Simulation summary

compound  space group  case  theory  remark  result  measured
orthorhombic Cu3BiS3  P2_12_12_1  -  vdW-DF3-opt2  -  volume per atom 19 Å3/atom  volume 19.26 Å³/atom (diffraction)
γ′-trinickel aluminide  Pm-3m  -  r²SCAN, Reuss's bound at 300 K  -  K0 193 GPa  bulk modulus 173.9 GPa (L1_2)
delta-MoN  P63mc  -  PBE+U  in the listed cell's axes, as a mean over any domains of the calculated Pbcm structure  elastic stiffness c11 314 GPa; elastic stiffness c12 119 GPa; elastic stiffness c13 136 GPa; elastic stiffness c33 554 GPa; elastic stiffness c44 188 GPa; elastic stiffness c66 97.9 GPa  -
Sr3Ga3TaSi2O14  P321  -  HSE06+D3  -  calculated bandgap energy 5.9 eV  -
trigonal manganese(II) bromide (MnBr2)  P-3m1  -  vdW-DF3-opt2  in its own antiferromagnetic order  magnetic moment 0.0 μB per atom  -
monoclinic gold monoselenide (AuSe)  C2/m  -  r²SCANh  -  volume per atom 25 Å3/atom  volume 23.02 Å³/atom (diffraction)
orthorhombic bismuth zinc oxyborate (Bi2ZnB2O7)  Pba2  -  revPBE+D3  of the electrons alone, at long wavelengths  n 2.15; Δn 0.0772  -
chalcopyrite copper aluminum disulfide  -  on the r2SCAN structure  HSE06 with spin-orbit coupling  -  calculated bandgap energy 3.2 eV  band gap 3.35 eV
olivine lithium iron phosphate  -  -  revPBE+D3  D3 may have made this false  μ_spin(Fe) 3.30 Bohr magnetons  ordered moment 4.09 μB (olivine, orthorhombic, for Fe, quoted from earlier work)
alpha-spodumene (AlLiSi2O6)  -  -  PBE0  -  K0 144 GPa  bulk modulus 123.5 GPa (spodumene, single crystal, 298 K, adiabatic)
Cs2MgGe3Se8  P212121  -  SCAN  -  a-axis lattice constant 7.721 Å; length of lattice vector b 13.001 Å; lattice constant c 17.946 Å  a = 7.663, b = 12.724, c = 17.772 Å (293 K, diffraction, on the paper's own axes)
monoclinic TlGaSe2  C2/c  -  PBE0  -  calculated bandgap energy 2.8 eV  band gap 1.95 eV (monoclinic, indirect)
1T-vanadium diselenide  P-3m1  -  revTPSS, Reuss's bound, as under hydrostatic pressure  -  K0 19 GPa  bulk modulus 46.5 GPa (1T trigonal, 300 K, high-pressure powder x-ray diffraction)
galena (lead sulfide)  Fm-3m  -  B3LYP  negative for an imaginary frequency, so the structure is unstable in this method  TO phonon frequency at Γ -55.3 cm^-1  zone-centre TO phonon 65 cm⁻¹ (cubic)
wurtzite beryllium oxide  -  -  PBE0  -  static εr 7  static permittivity 6.7 (at 1 GHz)
orthorhombic ZnYCsSe3  Cmcm  -  r²SCANh  -  calculated bandgap energy 3.2 eV  band gap 2.41 eV ((010) face, optical)
uvarovite garnet Cr2Ca3Si3O12  -  -  HSE06  in its own antiferromagnetic order  magnetic moment 0.0 μB per atom  -
chalcopyrite silver aluminum selenide  -  -  revPBE  -  calculated minimum direct energy gap 1.17 eV  band gap 2.55 eV
orthorhombic Sr2V3O18Se5  Pnma  -  HSEsol  -  μ_spin(V) 0.69 Bohr magnetons  -
AlMnCu2 Heusler alloy  Fm-3m  -  PBE0  -  a-axis lattice constant 6.011 Å  a = 5.953 Å (synchrotron powder X-ray diffraction)
tetragonal scheelite bismuth vanadate  I4_1/a  -  LDA  -  volume per atom 12 Å3/atom  BiVO4 (Pbcn): volume 13.46 Å³/atom (diffraction)
Pb4(BO3)2(SO4)  P21/c  -  B3LYP  -  a-axis lattice constant 7.093 Å; length of lattice vector b 16.354 Å; lattice constant c 9.807 Å; unit cell parameter beta 109.39 degrees  -
monoclinic CuBaB2O5  C2  -  RPBE  -  a-axis lattice constant 6.549 Å; length of lattice vector b 9.359 Å; lattice constant c 4.262 Å; unit cell parameter beta 96.88 degrees  a = 6.485, b = 9.165, c = 3.971 Å (on the paper's own axes)
half-Heusler LuPtBi  F-43m  -  HSE06  -  a-axis lattice constant 6.621 Å  a = 6.586 Å (295 K, powder X-ray diffraction refinement)